Simulation summary

PtLaSbO6 (P312) by DFT (PBEsol) => calculated smallest valence-to-conduction band gap at the same k-point 2.475 eV
La2PtN2 (lanthanum platinum nitride) (I4/mmm), (110) face, 10.5 Å thick film by HSE12+SOC => calculated smallest valence-to-conduction band gap at the same k-point 0.497 eV
ZrTi2Sn2Se10 (zirconium titanium tin selenide) (C2/m), freestanding sheet, 1-layer by HSE06+D3(BJ) => calculated smallest valence-to-conduction band gap at the same k-point 1.007 eV
MgPb2SSe2 (P3m1), (11-20) surface, 6.1 Å film by hybrid DFT (HSE06) => calculated smallest valence-to-conduction band gap at the same k-point 1.539 eV
Ga3Al2P5 (gallium aluminum phosphide) (C2), (100) face, 4.3 Å thick film by hybrid DFT (HSE06) => calculated smallest valence-to-conduction band gap at the same k-point 1.531 eV
TiSn4S8Se2 (C2/m), sheet, 1 layer by DFT-LDA => calculated smallest valence-to-conduction band gap at the same k-point 0.641 eV
Sn2OFBr(110) surface (Cmme), 10.3 Å thick film by DFT (PBEsol) => calculated smallest valence-to-conduction band gap at the same k-point 1.883 eV
Bi4Sb2Se4Te5 (Cm), freestanding sheet, 1-layer by HSE06+D3 => calculated smallest valence-to-conduction band gap at the same k-point 1.444 eV
Cu2SiSSe2 (Cmc21) by GW (G0W0 from r2SCAN) => calculated smallest valence-to-conduction band gap at the same k-point 1.790 eV
Zn2SiF8 (C2/m) by hybrid DFT (HSE06) => calculated smallest valence-to-conduction band gap at the same k-point 7.646 eV
CuC2NH2Br (P-1), freestanding sheet, 2 monolayers by rVV10 => calculated smallest valence-to-conduction band gap at the same k-point 1.060 eV
HgZnSe2, (100) film, about 11 Å thick ({10-10} on the underlying hexagonal axes), with Te for the outermost Se by DFT (PBEsol) => calculated smallest valence-to-conduction band gap at the same k-point 0.469 eV
InGa4P5 (indium gallium phosphide) (R3m) by DFT (r2SCAN) => calculated smallest valence-to-conduction band gap at the same k-point 1.526 eV
MgHfAs2 (magnesium hafnium arsenide) (R-3m), (10-10) face, 5.5 Å thick film by hybrid DFT (HSE06) (remark: doubtful: the k-mesh, or the interpolation on it, may be too coarse) => calculated smallest valence-to-conduction band gap at the same k-point 0.647 eV
zircon-type ScVO4 (I41/amd), (110) surface, 12.0 Å film by DFT (PBEsol) => calculated smallest valence-to-conduction band gap at the same k-point 2.499 eV; vs lab value: bulk ScVO4 (I41/amd): optical gap 3.49 eV (77 K, lowest band of the luminescence excitation spectrum)
Zn2Mg2Se3Te (Cm) by HISS => calculated smallest valence-to-conduction band gap at the same k-point 2.787 eV, directionally averaged hole effective mass (harmonic mean) 0.394 m_0